Computed values

LDA gives In₃P₂As (P3m1) (biaxial ε_∥ = -1%, (0001) plane) (remark: doubtful: the gap is so narrow that the bands may be crossed or inverted) a calculated smallest direct gap of 0.123 eV.
HSE06 predicts that ordered W₀.₅Mo₀.₅Se₁.₅Te₀.₅ (P3m1) has a calculated smallest direct gap of 1.341 eV.
Experimentally, La2O3 (C-form, Ia-3) has an optical gap of 5.6 eV (film, onset of strong absorption, UV absorption edge). r2SCAN+D3(BJ) gives A-type La₂O₃ (+2% axial strain along [0001] at fixed cross-section) a calculated smallest direct gap of 4.357 eV.
In the lab, unstrained SiC (3C, F-43m) shows a smallest direct gap of 6.0 eV (298 K). GW (G₀W₀@LDA) gives 2H-SiC (P63mc) (-3% uniaxial strain along [1-100]) a calculated smallest direct gap of 4.971 eV.
Experimentally, NaBiTi2O6 (alloy, R3c) at ambient pressure has a band gap of 3.26 eV (diffuse reflectance). PBE predicts that NaBiTi₂O₆ (P4mm) (at p = 4 GPa) has a calculated smallest direct gap of 2.473 eV.
PBE predicts that omeiite (OsAs₂) (Pnnm) (biaxial ε_∥ = +1%, (010) plane) has a calculated smallest direct gap of 0.851 eV.
HSE06@PBE predicts that ZrSi3O8 (C2/m) has a calculated smallest direct gap of 5.199 eV.
In the lab, unstrained SiO2 (P42/mnm) shows an optical gap of 8.75 eV (single crystal, 290 K, optical absorption threshold). WC predicts that SiO₂ (C222₁) (biaxial ε_∥ = -2%, (001) plane) has a calculated smallest direct gap of 5.864 eV.